Calculated properties

As measured, Co2Si (Pnma) has a volume of 10.89 Å³/atom (diffraction). Co₂Si (Pnma, No. 62) was studied in r²SCAN, where its cell volume per atom equals 10.4 Å3/atom. Within G0W0 from PBE, orthorhombic ZnSiN₂ (Pna2₁, No. 33) (based on the r2SCAN crystal structure) is found to have a calculated Eg^dir of 5.29 eV. Within PBE0, zircon-type HoPO₄ (remark: the highest of several in any direction) is found to have a longitudinal optical phonon frequency at the Γ point of 1206 cm⁻¹. hemimorphite (Zn₄Si₂O₇(OH)₂·H₂O) was studied in GGA-PBEsol, where its calculated E_gap equals 3.21 eV. When AlAs (F-43m) is measured, the zone-centre LO phonon is 12.1 THz (cubic). Within PBE0, zinc-blende AlAs (F-43m) is found to have a highest zone-centre mode frequency (LO/TO splitting included) of 404 cm⁻¹ and a longitudinal optical phonon frequency at the Γ point of 404 cm⁻¹. Measurements on KCl (Fm-3m) find a = 6.291 Å (rock salt). Within LAK, rock-salt KCl (Fm-3m) is found to have a length of lattice vector a of 6.223 angstrom. Within r2SCAN0, antifluorite Li2Se (Fm-3m) is found to have a calculated Eg^dir of 5.48 eV. In experiments on Ni13Nd3B2 (phase not stated), the saturation moment per atom is 0.381 μB (4.2 K, at 9 T). Ni₁₃Nd₃B₂ (P6/mmm, No. 191) was studied in BEEF-vdW (remark: 4f moments left out), where its magnetic moment equals 0.08 μB per atom. In the lab, InZr2C (P63/mmc) shows a = 3.34, c = 14.91 Å (MAX phase). Within rVV10, InZr₂C MAX phase (P6₃/mmc, No. 194) is found to have a length of lattice vector a of 3.386 angstrom and a unit-cell parameter c of 15.153 angstrom. spinel V₂CuS₄ was studied in vdW-DF3-opt2, where its cell volume per atom equals 16.6 Å3/atom. AlV₂C MAX phase (P6₃/mmc, No. 194) was studied in GGA-PBEsol (remark: without LO-TO splitting), where its highest phonon wavenumber at q = 0 (without LO–TO splitting) equals 723 cm⁻¹. Within rVV10, LaCsP₄O₁₂ (P2₁, No. 4) is found to have a formation energy per atom of -2.52 eV per atom.